compound, symmetry, system, theory, calculated minimum direct band gap [eV], experiment
(010) Ag2GeS2Te surface, Imm2, film 17.8 angstroms in thickness, HISS, 1.460, -
Sc4GeO8, C2/m, "(100) surface, 15.1 Å film", DFT (PBEsol), 3.217, -
BaSn2Te3, C2/c, -, TPSS, 1.066, -
MgZn2O3, P-3m1, "(10-10) surface, 10.4 Å film", hybrid DFT (HSE06), 1.349, "MgZn2O3 (alloy, P63mc): band gap 3.99 eV (film, optical transmission)"